First-principles data

Compound; Symmetry; Case; lab value; Theory; Remark; Result
ReV3; Fm-3m; -; -; PBEsol; -; "electron-phonon coupling parameter 0.421; mean free path of electrons at room temperature 7.903 nm"
CdAu3; Pm-3m; -; -; r²SCAN; -; "electron-phonon coupling parameter 0.375; mean free path of electrons at room temperature 14.27 nm"
Cu5Sn; F-43m; -; -; PBEsol; -; "electron-phonon coupling parameter 0.702; mean free path of electrons at room temperature 5.558 nm"
GaPtLa2; Amm2; -; -; PBEsol; doubtful; "electron-phonon coupling parameter 1.603; mean free path of electrons at room temperature 0.913 nm"
W3VN4; Amm2; on the lattice of TaW3N4; -; PBEsol; -; "electron-phonon coupling parameter 0.939; mean free path of electrons at room temperature 2.913 nm"
TaNb; Cmmm; -; TaNb (alloy, Im-3m): electron–phonon coupling constant = 0.708 (by McMillan's formula); r²SCAN; -; "electron-phonon coupling parameter 1.256; mean free path of electrons at room temperature 2.667 nm"
Pt2YSr; Amm2; on the lattice of CaYPt2; -; r²SCAN; -; "electron-phonon coupling parameter 0.207; mean free path of electrons at room temperature 13.27 nm"
AlTaB; Cmcm; on the lattice of MoAlB; -; r²SCAN; -; "electron-phonon coupling parameter 0.366; mean free path of electrons at room temperature 10.31 nm"
Al4ZnRu3; Pmmm; -; -; r²SCAN; -; "electron-phonon coupling parameter 0.268; mean free path of electrons at room temperature 15.20 nm"
NiCo3Si8; Pm-3m; +4.5% biaxial strain in the (110) plane, other dimensions held; -; PBEsol; -; "electron-phonon coupling parameter 0.432; mean free path of electrons at room temperature 8.615 nm"
orthorhombic tungsten phosphide; -; -2% uniaxial strain along [100]; unstrained WP (Pnma): electron–phonon coupling constant = 0.453 (single crystal, by McMillan's formula, McMillan formula); r²SCAN; -; "electron-phonon coupling parameter 0.499; mean free path of electrons at room temperature 4.367 nm"
ZrSe; P63/mmc; -; -; PBEsol; doubtful; electron-phonon coupling parameter 0.406